First-principles data

Within hybrid DFT (HSE06), intermetallic Ir5Pt3 (space group P4/mmm) is found to have an atomic volume of 14.4 Å^3/atom. Within DFT (r2SCAN), MoRhCu2 (space group P4/mmm) is found to have a ΔE_f of 0.26 eV/atom. Within DFT (PBEsol), O2 Sb2 Se1 (space group I4/mmm) is found to have an elastic stiffness coefficient c44 of 2.04 GPa and a VRH Poisson's ratio of 0.395. HfZrSnSe5Te (space group Cm) was studied in DFT-LDA, where its computed E_g equals 0.00 eV. Within r2SCAN+D4, ordered CsCuClI0.5Br0.5 (space group Amm2) is found to have a ⟨ε_∞⟩ of 3.560 and a long-wavelength refractive index n_∞ averaged over polarisation directions of 1.887. Within DFT (PBEsol), Cs2SnP2 (space group Ibam) is found to have a lowest zone-center optical phonon frequency (negative if imaginary) of 35.24 1/cm, a ⟨ε_∞⟩ of 6.026 and a long-wavelength refractive index n_∞ averaged over polarisation directions of 2.455. LiRu2Si (lithium ruthenium silicide) (space group Fm-3m) was studied in DFT (r2SCAN), where its atomic volume equals 12.0 Å^3/atom. Within vdW-DF-cx, Sc2In3YN6 (scandium indium yttrium nitride) (space group C2/m) (remark: doubtful: it includes the strain energy of another functional's geometry) is found to have a ΔE_f of -0.96 eV/atom. Within DFT (r2SCAN), CuVN2 (copper vanadium nitride) (space group R-3m) is found to have an atomic volume of 9.1 Å^3/atom. ordered Rb0.5Na0.5LiSe (space group P4mm) (on the lattice of RbNaLi2S2) was studied in hybrid DFT (HSE06), where its computed E_g equals 3.11 eV. In6 N5 P1 (space group P31m) was studied in DFT (PBEsol) (remark: without LO-TO splitting), where its highest-frequency Γ mode without LO–TO splitting equals 557 1/cm. BeCdGeS3O (space group P1) (+2% biaxial strain in the (010) plane) was studied in DFT (PBEsol), where its total (electronic + ionic) dielectric constant equals 10.0. Y3GaO6 (yttrium gallium oxide) (space group Cmc21) was studied in SevenNet-l3i5 (machine-learned potential), where its lowest zone-center optical phonon frequency (negative if imaginary) equals 87.04 1/cm. CH2N4 (space group P1) (at 2 GPa) was studied in HSE06+D3(BJ), where its computed E_g equals 6.53 eV. Within DFT (PBEsol), Cd3Nb2O8 (cadmium niobium oxide) (space group C2/m) is found to have an atomic volume of 14.2 Å^3/atom. intermetallic ZrIr2Ni (space group P4/mmm) was studied in DFT (r2SCAN) (remark: without LO-TO splitting), where its highest-frequency Γ mode without LO–TO splitting equals 226 1/cm. In3ScO6 (indium scandium oxide) (space group R-3) (on the lattice of Y3ScO6) was studied in evGW0@r2SCAN, where its computed E_g (direct) equals 2.879 eV. Within DFT (r2SCAN), SrPdCuGe2 (strontium palladium copper germanide) (space group I-4m2) (at 8 GPa) is found to have a lattice constant a of 4.219 Å, a cell length c of 9.978 Å, a density of 7.533 g/cm^3, a mean nearest-neighbor separation of 2.609 Å, a d_min(Cu–first shell) of 2.453 Å and a largest Cu–ligand distance in the first coordination shell of 2.453 Å. 1T-PtS2 (-1.5% biaxial strain in the (10-10) plane) was studied in DFT-LDA, where its computed E_g equals 0.00 eV. When unstrained PtS2 (P-3m1) is measured, the band gap is 0.95 eV. Within DFT (PBEsol), Ba1 F6 Si1 (space group Fm-3m) (+1.5% biaxial strain in the (001) plane) is found to have a lowest zone-center optical phonon frequency (negative if imaginary) of 26.07 1/cm, a ⟨ε_∞⟩ of 1.808, a long-wavelength refractive index n_∞ averaged over polarisation directions of 1.345 and a linear birefringence (e-ray index minus o-ray index) of 0.003. Within N12-SX, GaAl3N4 (space group R3m) is found to have a computed E_g of 4.12 eV. Experiment gives Al0.75Ga0.25N (alloy, wurtzite, P63mc) a band gap of 5.25 eV (film, 300 K, deep-UV photoluminescence). Within HSEsol, intermetallic HfCu2 (space group P6/mmm) (+1.5% biaxial strain in the (0001) plane) (remark: doubtful) is found to have a strain energy E_s of 6.503 meV per atom. NbO (niobium oxide) (space group Pm-3m) (+1% biaxial strain in the (110) plane) was studied in SevenNet-0 (machine-learned potential), where its lowest zone-center optical phonon frequency (negative if imaginary) equals 54.36 1/cm. Within HSEsol, intermetallic Ta5Mn (space group P4/mmm) is found to have a lowest zone-center optical phonon frequency (negative if imaginary) of 70.45 1/cm.